First-principles data

Formula; Symmetry; Case; Theory; Remark; Result; measured
hexagonal AlAs (aluminium arsenide); P63mc; on the lattice of AlP; MACE-MPA-0 (machine-learned potential); -; minimum optical phonon frequency ω_min at the Γ point (imaginary modes negative) 49.73 cm-1; -
Nb7Co6; R-3m; -; RPBE; -; atomic volume 15 Å3/atom; -
Zn3As2; Pn-3m; at 3 GPa; LAK; doubtful; mean density of states in a window of roughly ±0.2 eV centred on EF 0.102 states/eV per atom; -
trigonal CuCd2MgS4; P3m1; -; PET-OMat-S (machine-learned potential); -; incompressibility 56 GPa; -
tetragonal SnTiSr2O6; I4/m; +1.6% uniaxial strain along [001]; PW91; -; calculated E_gap 3.0 eV; -
rhombohedral AlMg; R-3m; -3% uniaxial strain along [1-100], other dimensions held; MEAM (force field); -; minimum optical phonon frequency ω_min at the Γ point (imaginary modes negative) 160.7 cm-1; -
tetragonal Zr2N2O; I4/mmm; -; r²SCAN; -; minimum optical phonon frequency ω_min at the Γ point (imaginary modes negative) 168.2 cm-1; -
wurtzite zinc telluride; P63mc; -; PBEsol+D3; -; incompressibility 59 GPa; ZnTe (zincblende, F-43m): bulk modulus 51 GPa
tetragonal VTiO4; I-4m2; at 12 GPa; LDA; -; "mean density of states in a window of roughly ±0.2 eV centred on EF 0.461 states/eV per atom; electron spin polarization in an energy window around EF 71.34 %; maximum site-projected spin moment 0.674 μ_B"; -
trigonal AlGaAs2; P3m1; P3m1 order with 50% unlike pairs; r2SCAN+D3(BJ); -; total energy with respect to the P3m1 configuration with 33% unlike-atom pairs 0.710 meV atom⁻¹; -
InTl2GaSe4; P2/m; -; PET-OMat-S (machine-learned potential); without LO-TO splitting; highest Γ-point phonon frequency 180 cm-1; -
trigonal InY2N3; P-3m1; on the lattice of Sc2InN3; PET-MAD-S 1.6 (machine-learned potential); -; "elastic tensor component C44 173.0 GPa; ν (Hill average) 0.287; aggregate compressional wave velocity VP 8.186 km s⁻¹; aggregate shear-wave velocity VS 4.474 km s⁻¹; Debye temperature derived from elastic moduli 654.4 K"; -
trirutile-type lithium hexafluorotitanate; -; -4.5% biaxial strain in the (001) plane, other dimensions held; HSE06; -; calculated minimum direct band gap 6.705 eV; -
orthorhombic TiZrSiGe; Pmm2; +3% uniaxial strain along [100], other dimensions held; PBEsol; -; "average nearest-neighbour interatomic distance 2.723 angstrom; minimum first-shell distance around Ge 2.723 angstrom; maximum first-shell bond length around germanium 3.013 angstrom"; -
tetragonal Al2Ga3InP6; P-4m2; -2% biaxial strain in the (110) plane; PBEsol; -; strain perpendicular to the (110) plane 1.932 %; -
rhombohedral Zn7MgO8; R3m; -; rigid-ion Morse (force field); -; atomic volume 12 Å3/atom; -
tetragonal SnHf2SiO8; I-4m2; -4.5% biaxial strain in the (110) plane; HSE06@PBE; -; calculated minimum direct band gap 5.782 eV; -
hexagonal NiAs (nickel monoarsenide); P63/mmc; on the lattice of MnAs; PBE; -; "mean density of states in a window of roughly ±0.2 eV centred on EF 0.602 states/eV per atom; ⟨vF⟩ 5.475 10⁵ m/s; maximum site-projected spin moment 0.000 μ_B"; -
rhombohedral Fe2BiTiO6; R3; +2.4% uniaxial strain along [1-100]; PET-OMat-S (machine-learned potential); not the ground state; atomic volume 12 Å3/atom; -
tetragonal Al2AgCuSe4; I-4; +1% biaxial strain in the (001) plane; PBE0; -; calculated minimum direct band gap 2.832 eV; -
tetragonal Be2HgSeTe2; I-4m2; -; PBE; -; "ρ_calc 6.143 g/cm3; average nearest-neighbour interatomic distance 2.467 angstrom; lattice constant a 4.072 angstrom; unit cell dimension c 18.02 angstrom; average nearest-neighbor distance at the 4-coordinate Be site 2.406 angstrom"; -
orthorhombic CaZrO3 (calcium zirconium trioxide); Pnma; -; r²SCAN; -; atomic volume 14 Å3/atom; volume 12.87 Å³/atom (diffraction)
trigonal PdK2C2; P-3m1; -; LDA; -; minimum optical phonon frequency ω_min at the Γ point (imaginary modes negative) 55.52 cm-1; -
tetragonal H4ScNF4; I4/mcm; at 6 GPa; LDA; doubtful; electron band mass 0.56 m_e; -
SiP (silicon monophosphide); -; sheet, +2% biaxial strain in its plane; PBEsol; -; calculated minimum direct band gap 1.713 eV; -
tetragonal AlScN2; P4/mmm; -; rSCAN; -; incompressibility 233 GPa; -
TiS2; -; sheet; PET-MAD-S 1.6 (machine-learned potential); without LO-TO splitting; highest Γ-point phonon frequency 402 cm-1; -
cubic perovskite CaSnO3; Pm-3m; at 10 GPa; PBEsol; -; "lattice constant a 3.951 angstrom; ρ_calc 5.568 g/cm3; average nearest-neighbour interatomic distance 2.139 angstrom; average nearest-neighbor distance at the 12-coordinate Ca site 2.794 angstrom"; "CaSnO3 (Pm-3m) at ambient pressure: a = 3.8 Å (diffraction); CaSnO3 (perovskite type, Pnma) at ambient pressure: density 5.572 g/cm³ (X-ray cell volume)"
tetragonal CdPbPF; P4/nmm; -; SevenNet-l3i5 (machine-learned potential); doubtful: it includes the strain energy of another functional's geometry; ΔHf -0.8 eV per atom; -
monoclinic FeVCs2F8; P2/c; -; r²SCAN; -; maximum site-projected spin moment 4.250 μ_B; -
Ge2TeSe; -; sheet, +1% uniaxial strain along a shortest lattice vector; rSCAN; doubtful; ionization potential 4.6 eV; -
cubic HfO2; Fm-3m; -; PET-OMat-S (machine-learned potential); -; atomic volume 11 Å3/atom; volume 11.15 Å³/atom (diffraction)